ZnPdGa2Te5 [P3m1]; r2SCAN+rVV10; volume per atom 28.0 A^3/atom
SnMg4O5 [I4/mmm, #139]; r2SCAN+rVV10; volume per atom 10.9 A^3/atom
Ni3EuN3 [P4/nmm, #129]; DFT (r2SCAN); volume per atom 16.6 A^3/atom
Sc3N [P-3m1, #164]; DFT (r2SCAN); volume per atom 18.2 A^3/atom
WSc3O6 [P-1, #2]; hybrid DFT (HSE06); volume per atom 11.5 A^3/atom
BF6P [P21/m, #11]; r2SCAN+rVV10; volume per atom 14.4 A^3/atom
Fe5Co6Si4 [P-4m2]; DFT (r2SCAN); volume per atom 11.3 A^3/atom
WIrO5 [Pnma, #62]; r2SCAN+rVV10; volume per atom 14.4 A^3/atom
Mn4V5C2 [I4/mmm, #139]; DFT (PBEsol); volume per atom 10.5 A^3/atom
CrGa3Te6 [C2/m, #12]; r2SCAN+rVV10; volume per atom 30.1 A^3/atom
PdHf5Ca [I4/mmm, #139]; DFT (r2SCAN); volume per atom 24.0 A^3/atom
Sc2Mg2Se5 [C2/m, #12]; r2SCAN+rVV10; volume per atom 22.6 A^3/atom
Nb4Ca3O12F2 [R-3m, #166]; DFT (r2SCAN); volume per atom 13.5 A^3/atom [lab value: Nb4Ca3O12F2 (P4332): volume 13.59 Å³/atom (diffraction)]
CrPbO4 [I41/amd, #141]; r2SCAN+rVV10; volume per atom 15.3 A^3/atom [lab value: CrPbO4 (P21/c): volume 14.67 Å³/atom (diffraction)]
Zr2Cu2O5 [P-1, #2]; DFT (r2SCAN); volume per atom 12.5 A^3/atom
NbCo2BaN3 [P21/c, #14]; hybrid DFT (HSE06); volume per atom 15.2 A^3/atom